r2SCAN+SOC gives Hf3V2C3N2 (I4/mmm) a density of states within about 0.2 eV of the Fermi energy of 0.467 states/eV per atom.
r²SCAN gives Tl₃GaAlSb₅ (Imm2, No. 44) (biaxial ε∥ = +1.6%, (010) plane) a cell length a of 4.637 angstrom, a cell length b of 4.515 angstrom, a c of 33.05 angstrom, a crystallographic density Dx of 6.329 g/cm^3, a ⟨dNN⟩ of 2.786 angstrom and a shortest Ga–neighbor distance in the first coordination shell of 2.712 angstrom.
rSCAN gives wurtzite BP (+2.25% shear, axes [11̄00] and [112̄0]) a directionally averaged hole effective mass (harmonic mean) of 0.340 m₀, an E_strain of 3.430 meV per atom and a shear stress component of 4.199 GPa.
TM gives NbVBr₆ (Fm3̄m, No. 225) a calculated bandgap energy of 0.00 eV.
r2SCAN+D3(BJ) gives C6H4F8N2O6 (P-1) (at 1 GPa) (remark: doubtful) a CBM effective mass of 7.33 m₀.
HSE06 predicts that C5H12Te4 (I-4) (remark: doubtful) has a directionally averaged hole effective mass (harmonic mean) of 1.864 m₀.
PBEsol predicts that Sc₃Co₄Zn (R3̄m, No. 166) (lattice parameters set to Sc₃Rh₄Zn values) has a density of states within about 0.2 eV of the Fermi energy of 0.632 states/eV per atom.
HSE06 predicts that Mg₃NbAu₄ (P4/mmm, No. 123) (biaxial ε∥ = +1%, (001) plane) (remark: doubtful: the k-mesh, or the interpolation on it, may be too coarse) has a density of states within about 0.2 eV of the Fermi energy of 0.366 states/eV per atom.
PBEsol gives Pb4SbAsBr2 (I-4m2) a cell volume per atom of 31.2 Å³ per atom.
r²SCAN gives U₃O₈ (Cmmm, No. 65) (input structure: Cmmm, No. 65) a largest local magnetic moment (spin contribution) of 0.833 μ_B.
PBEsol gives zinc blende HgTe a Hill shear modulus of 14.34 GPa, an isotropic Young's modulus in the Voigt–Reuss–Hill (VRH) scheme of 38.64 GPa, a c11 of 52.95 GPa, a c12 of 36.82 GPa, a c44 of 21.07 GPa and a Poisson's ratio (Voigt–Reuss–Hill average) of 0.347. In the lab, HgTe (F-43m) shows a shear modulus of 14.6 GPa (290 K, Hill average from single-crystal stiffnesses), a Young's modulus of 39.4 GPa (290 K, Hill average from single-crystal stiffnesses), a C11 of 54.8 GPa (zincblende, 290 K), a C12 of 38.1 GPa (zincblende, 290 K), a C44 of 21.2 GPa (cubic) and a Poisson's ratio of 0.344 (isotropic average of measured elastic constants).
r²SCAN gives MgHg₂Zn₂Te₅ (R3m, No. 160) (R3m chemical order, 29% hetero-pairs) an E_form of -0.49 eV per atom.